When FeLa2O6Sc (#123) is calculated with TPSS, the net magnetic moment μ is 0.22 μ_B/atom. We ran LDA on Cu4SnAs (P4mm) and found that its calculated electronic band gap is 0.00 eV. When In4SeS3 (P3m1) is calculated with PET-OMAD-S+D3(BJ) (machine-learned potential), the wavenumber of the lowest-lying optical phonon at the Brillouin zone centre (negative if imaginary) is 23.74 cm⁻¹. When Mn2O7Tb2 pyrochlore is calculated with PBE+U, the a is 10.06 Å. Measurements on Mn2O7Tb2 (Fd-3m) find a = 9.972 Å.